Calculated properties

- monoclinic ordered ZnSiP1.5As0.5 (#5): r²SCAN0 calculated largest eigenvalue gap in the neighborhood of the Fermi level 2.706 eV, calculated HOMO-LUMO gap 2.706 eV
- Zn5S2SeTe2 (Cm), Cl substituting for S (site 1 of 2), 1 in 6: HSE06 hybrid DFT calculated largest eigenvalue gap in the neighborhood of the Fermi level 1.882 eV, calculated HOMO-LUMO gap 0.000 eV
- W2MoTe6 (P3m1), neutral Te vacancy (site 1 of 6), 36-atom cell: GW (G0W0 from r²SCAN) calculated largest eigenvalue gap in the neighborhood of the Fermi level 0.648 eV, calculated HOMO-LUMO gap 0.648 eV
- monoclinic Al3B3P4As2 (#8), neutral As vacancy defect (4-fold site), cell size N_atoms = 48: HISS calculated largest eigenvalue gap in the neighborhood of the Fermi level 1.265 eV, calculated HOMO-LUMO gap 1.265 eV, net spin magnetisation per cell 1 Bohr magnetons, max. atomic spin moment m_s 0.327 Bohr magnetons
- cubic titanium disulfide: GFN1-xTB (tight binding) calculated largest eigenvalue gap in the neighborhood of the Fermi level 0.275 eV, calculated HOMO-LUMO gap 0.275 eV [experimental value: TiS2 (1T, P-3m1): band gap 0.17 eV]
- Hf4ZrS10 (P-3m1): BEEF-vdW calculated largest eigenvalue gap in the neighborhood of the Fermi level 1.183 eV, calculated HOMO-LUMO gap 1.183 eV
- LaBiAl2O6 (Imm2), Ti substituting for Bi, 1 in 4: DD-RSH-CAM calculated largest eigenvalue gap in the neighborhood of the Fermi level 5.124 eV, calculated HOMO-LUMO gap 5.124 eV, net spin magnetisation per cell 1 Bohr magnetons, max. atomic spin moment m_s 0.784 Bohr magnetons
- triclinic ordered ReSe0.5Te1.5 (#2): DD-RSH-CAM calculated largest eigenvalue gap in the neighborhood of the Fermi level 0.783 eV, calculated HOMO-LUMO gap 0.783 eV
- triclinic Li3IrO4 (#2), neutral O vacancy defect (next to 2 Ir and 4 Li), cell size N_atoms = 32: GGA-PBEsol calculated largest eigenvalue gap in the neighborhood of the Fermi level 0.878 eV, calculated HOMO-LUMO gap 0.195 eV
- rhombohedral ordered GaSe0.5S0.5 (#166), neutral S vacancy defect, cell size N_atoms = 32: DD-r²SCANH calculated largest eigenvalue gap in the neighborhood of the Fermi level 1.230 eV, calculated HOMO-LUMO gap 1.230 eV
- monoclinic ordered In0.75Al0.25N (#7): r²SCANh calculated largest eigenvalue gap in the neighborhood of the Fermi level 1.445 eV, calculated HOMO-LUMO gap 1.445 eV
- ilmenite-type magnesium metagermanate, Pb substituting for Mg, site fraction 1/8: r²SCAN+rVV10 calculated largest eigenvalue gap in the neighborhood of the Fermi level 2.779 eV, calculated HOMO-LUMO gap 2.779 eV [experimental value: undoped MgGeO3 (Pbca): optical gap 5.68 eV (polycrystal, 295 K, diffuse reflectance)]
- Hg2Zn3Se2Te3 (Cm), neutral Hg-on-Zn antisite (site 3 of 3), 30-atom cell: HSE06 hybrid DFT calculated largest eigenvalue gap in the neighborhood of the Fermi level 0.625 eV, calculated HOMO-LUMO gap 0.625 eV
- delafossite ScCuO2 (#166): revPBE0 calculated largest eigenvalue gap in the neighborhood of the Fermi level 4.380 eV, calculated HOMO-LUMO gap 4.380 eV [experimental value: optical gap 3.88 eV (3-layer polytype, powder, UV-vis absorption spectra)]
- wurtzite-stannite copper zinc silicon sulfide, I substituting for S (site 1 of 3), dopant: I, 6.25%: DD-r²SCANH (remark: doubtful) calculated largest eigenvalue gap in the neighborhood of the Fermi level 1.268 eV [experimental value: undoped Cu2ZnSiS4 (orthorhombic, wurtzite-derived, Pmn21): band gap 3.25 eV]
- hexagonal dipotassium ditelluride (#194), I substituting for Te, site fraction 1/16: HSE06 hybrid DFT calculated largest eigenvalue gap in the neighborhood of the Fermi level 1.363 eV, calculated HOMO-LUMO gap 0.000 eV
- rhombohedral ordered Cd0.375Zn0.625Te (#160), neutral Te vacancy defect (site 2 of 8), cell size N_atoms = 48: GGA-PBEsol calculated largest eigenvalue gap in the neighborhood of the Fermi level 0.697 eV, calculated HOMO-LUMO gap 0.697 eV
- monoclinic Li4Ca3Si2N6 (#12): r2SCAN meta-GGA calculated largest eigenvalue gap in the neighborhood of the Fermi level 2.766 eV, calculated HOMO-LUMO gap 2.766 eV
- rhombohedral ordered Hg0.25Zn0.75S0.75Se0.25 (#160): RS-DDH+SOC calculated largest eigenvalue gap in the neighborhood of the Fermi level 1.792 eV, calculated HOMO-LUMO gap 1.792 eV
- orthorhombic InGa6P2As5 (#44): r2SCAN meta-GGA calculated largest eigenvalue gap in the neighborhood of the Fermi level 0.986 eV, calculated HOMO-LUMO gap 0.986 eV
- trigonal BaBi2O6 (#162), Se substituting for O, site fraction 1/18: r²SCAN+D3(BJ)-ATM calculated largest eigenvalue gap in the neighborhood of the Fermi level 1.008 eV, calculated HOMO-LUMO gap 1.008 eV [experimental value: undoped BaBi2O6 (P-31m): band gap 2.6 eV (powder, 295 K, diffuse reflectance)]
- orthorhombic Sr2SnS3Se (#40), neutral Se vacancy defect, cell size N_atoms = 28: HSE06 hybrid DFT calculated largest eigenvalue gap in the neighborhood of the Fermi level 2.470 eV, calculated HOMO-LUMO gap 2.470 eV
- tetragonal potassium ferrite (#122), Pb substituting for Fe, site fraction 1/8: HSE06 hybrid DFT calculated largest eigenvalue gap in the neighborhood of the Fermi level 1.519 eV, calculated HOMO-LUMO gap 1.519 eV, net spin magnetisation per cell 4 Bohr magnetons, max. atomic spin moment m_s 3.887 Bohr magnetons
- tetragonal InAl2BN4 (#111): HSE06 hybrid DFT calculated largest eigenvalue gap in the neighborhood of the Fermi level 3.322 eV, calculated HOMO-LUMO gap 3.322 eV
- rhombohedral LiLuC2O6 (#148): optB88-vdW calculated largest eigenvalue gap in the neighborhood of the Fermi level 4.449 eV, calculated HOMO-LUMO gap 4.449 eV
- orthorhombic perovskite scandium aluminate: HSE06 hybrid DFT calculated largest eigenvalue gap in the neighborhood of the Fermi level 6.611 eV, calculated HOMO-LUMO gap 6.611 eV
- triclinic In5SnSb3Te (#1): PBE0-1/3 calculated largest eigenvalue gap in the neighborhood of the Fermi level 1.368 eV, calculated HOMO-LUMO gap 1.368 eV
- MgMnBi2S4Cl2 (C2/m): GW (G0W0 from r²SCAN) (remark: not the ground state) calculated largest eigenvalue gap in the neighborhood of the Fermi level 2.331 eV, calculated HOMO-LUMO gap 2.331 eV
- hexagonal lithium peroxide (#194), K substituting for Li (site 2 of 2), site fraction 1/16: HSE06 hybrid DFT calculated largest eigenvalue gap in the neighborhood of the Fermi level 4.359 eV, calculated HOMO-LUMO gap 4.359 eV [experimental value: undoped LiO (P63/mmc): optical gap 3.0 eV (powder, 295 K, UV/Vis diffuse reflectance)]
- Ga2Al3P5 (I-4m2): GGA-PBEsol calculated largest eigenvalue gap in the neighborhood of the Fermi level 1.457 eV, calculated HOMO-LUMO gap 1.457 eV
- HfTe5 (Cmcm), V substituting for Hf, 1 in 6: r²SCANh (remark: doubtful) calculated largest eigenvalue gap in the neighborhood of the Fermi level 0.287 eV, calculated HOMO-LUMO gap 0.287 eV [experimental value: undoped HfTe5 (Cmcm): band gap 0.01 eV (single crystal, 4.2 K, magneto-infrared Landau level spectroscopy)]
- PdAgO2 (P2/m), neutral Pd vacancy (4-fold site), 24-atom cell: mBEEF calculated largest eigenvalue gap in the neighborhood of the Fermi level 0.525 eV, calculated HOMO-LUMO gap 0.000 eV